First-principles data

ordered Si0.5Sn0.5 in No. 187, biaxial ε_∥ = -0.8%, (0001) plane
functional: TPSS
energy difference ΔE with respect to the unstrained lattice: 1.593 meV per atom
mean in-plane stress σ_∥ (positive = tensile): -1.166 GPa

NaGe3 in No. 221
functional: PBE+D3(BJ)
B_0: 55 GPa

bcc Ta, biaxial ε_∥ = +0.75%, (001) plane
functional: DFT (PBE)
D(E) averaged from about 0.2 eV below to about 0.2 eV above E_F: 1.363 states/eV per atom
average Fermi velocity: 5.813 10⁵ m/s
Drude ħω_p (rms average over x, y and z): 8.650 eV
bare in-plane plasma frequency ω_p,ab: 8.584 eV
c-axis Drude plasma frequency: 8.780 eV
direction-averaged ρλ: 4.328 10⁻¹⁶ Ω m²
expt.: unstrained Ta (Im-3m): plasma energy 6.2 eV, plasma energy 7.2 eV (295 K, Drude fit)

W in No. 229, biaxial ε_∥ = -3%, (001) plane
functional: spline MEAM (force field)
atomic volume: 15.6 Å3/atom
expt.: unstrained W (Im-3m): volume 15.85 Å³/atom (298 K, diffraction)